NaLiB2C2 in No. 187 / GGA-PBEsol / volume 8.5 Å³ per atom
Nb10Mo in No. 12, under 4 GPa / GGA-PBEsol / volume 16.9 Å³ per atom
AlMn in No. 123 / MS2 (remark: not the ground state) / volume 12.7 Å³ per atom
KAuS2O8 in No. 2 / HSE06 / volume 15.0 Å³ per atom [measured: KAuS2O8 (C2/c): volume = 13.87 Å³/atom (diffraction)]
C10H10At2N2Pd in C2/m / rVV10 / volume 13.1 Å³ per atom
W4Ge3Si5 in No. 8, +3.6% equibiaxial strain in (010) / r²SCAN / volume 14.9 Å³ per atom
MnP-type NiGe, +1% equibiaxial strain in (001) / PET-OMAD-S (machine-learned potential) / volume 13.2 Å³ per atom [measured: unstrained NiGe (Pnma): volume = 13.40 Å³/atom (diffraction)]
InGa5P2Sb4 in No. 156, under 1 GPa / GGA-PBEsol / volume 26.1 Å³ per atom